| crystal | symmetry | system | functional | remark | result | experiment |
|---|---|---|---|---|---|---|
| orthorhombic GeS | Pnma, no. 62 | 2D slab, 1-layer | DFT (PBE) | - | IP 5.02 eV | GeS (orthorhombic (GeS-type, Pnma)): ionisation energy 5.7 eV (photoemission) |
| MgHf2O5 | Cmcm | - | r2SCAN meta-GGA | doubtful: it includes the strain energy of another functional's geometry | formation energy per atom -3.66 eV atom⁻¹ | - |
| Hf3TiCN3 | R3m | - | BLYP | - | electronic DOS in a window of about ±0.4 eV centered on the Fermi energy 0.308 states/eV per atom | - |
| ordered In0.75Ga0.25Te(100) | I-42m, no. 121 | thickness t = 4.1 Å | r2SCAN meta-GGA | - | E_vac − E_CBM 4.36 eV | - |